Simulation summary

AM05 predicts that NiAs-type ScTe has a density of states within about 0.2 eV of the Fermi level of 0.767 states/eV per atom and a mean Fermi velocity of 3.450 10⁵ m/s.
LDA predicts that ordered Ge0.9Si0.1 [I-4m2] (+2.25% shear strain between [001] and [110]) has a mean distance to the nearest neighbour of 2.412 Å, a shortest distance from Si to its first shell of neighbours of 2.390 Å and a longest distance from Si to its first shell of neighbours of 2.407 Å.
PBEsol predicts that Ge2BiSbTe5 [P1] has a volume of 30.4 Å³/atom.
PBE+D3(BJ) predicts that CdGa2GeO6 [P-3m1] has a volume of 12.0 Å³/atom.
PBE gives FeCoPtNi [Pmmm] a density of states within about 0.2 eV of the Fermi level of 0.700 states/eV per atom, a mean Fermi velocity of 3.406 10⁵ m/s, a spin polarisation near the Fermi level of -49.55 % and a largest spin moment on one atom of 2.907 μB.
PBEsol predicts that Ba2Mn2Sb2O [P6_3/mmc] (+2% biaxial strain in the (0001) plane) has a volume of 26.8 Å³/atom. When unstrained Ba2Mn2Sb2O (P63/mmc) is measured, the volume is 27.50 Å³/atom (diffraction).
r2SCAN predicts that NaNiAs3O9 [P-6c2] has a largest spin moment on one atom of 1.720 μB.
MACE-MPA-0 (machine-learned potential) gives SrMoO2S [P4/mmm] a volume of 17.2 Å³/atom.
r2SCAN predicts that ordered AlP0.25As0.75 [Cm] (on the lattice of Ga4PAs3) has a calculated smallest direct gap of 2.171 eV.
PBE gives Mn4Sn2P [I4/mcm] a largest spin moment on one atom of 2.420 μB.
r2SCAN gives Ba3SrTa2O9 [P6_3/mmc] (-0.8% biaxial strain in the (10-10) plane) an electron effective mass of 1.36 m_e.
LDA predicts that B2NP [P-6m2] (at 1 GPa) has a hole mass (harmonic mean over directions) of 0.077 m_e.
PBE gives Ga6Al2NP7 [Pm] (+1.6% biaxial strain in the (100) plane, other dimensions held) a hole mass (harmonic mean over directions) of 0.216 m_e, an energy relative to the unstrained cell of 5.654 meV/atom and a mean in-plane stress, positive in tension of 3.069 GPa.
HSE06@PBE predicts that a sheet of Ga2SbAsSe3Te3 (remark: doubtful) has an electron affinity of 4.90 eV.
optB88-vdW gives C15 NaPt2 [Fd-3m] a longitudinal speed of sound in a polycrystal of 4.206 km/s, a transverse speed of sound in a polycrystal of 2.370 km/s and an elastic Debye temperature of 298.8 K.
PBE predicts that cubic GaAs has a volume of 23.7 Å³/atom. Experiment gives GaAs (F-43m) a volume of 22.59 Å³/atom (diffraction).
rev-vdW-DF2 gives ordered PbS0.25Se0.75 [Pmm2] a volume of 28.7 Å³/atom.
PBE+D3(BJ) predicts that wurtzite ZnTe [P63mc] (+2.4% biaxial strain in the (0001) plane) has an energy relative to the unstrained cell of 9.359 meV/atom and a mean in-plane stress, positive in tension of 2.338 GPa.
r2SCAN predicts that zinc-blende AlP [F-43m] (+1.6% biaxial strain in the (001) plane) has a lowest optical phonon at the zone centre (negative if imaginary) of 428.9 cm⁻¹.
LDA gives BaAl2ZrO6 [R32] (remark: doubtful: it includes the strain energy of another functional's geometry) a formation energy of -3.35 eV/atom.
LDA predicts that ordered Ta0.5Nb0.5C [P4/mmm] has a volume of 10.8 Å³/atom.
PBE predicts that ordered CsCuBr2.5I0.5 [Fmm2] (remark: doubtful) has a mean distance from the Cu site to its first shell of neighbours of 2.458 Å.
PBEsol predicts that Y2CuO4 [I4/mmm] has a density of 5.997 g/cm³, a mean distance to the nearest neighbour of 2.092 Å, a lattice constant a of 3.826 Å, a lattice constant c of 11.55 Å and a mean distance from the Y site to its 8 nearest neighbours of 2.409 Å. Experiment gives it a = 3.86, c = 11.72 Å (powder, X-ray diffraction).
PBEsol predicts that TaPtSi2 [P4/mmm] has a formation energy of -0.46 eV/atom.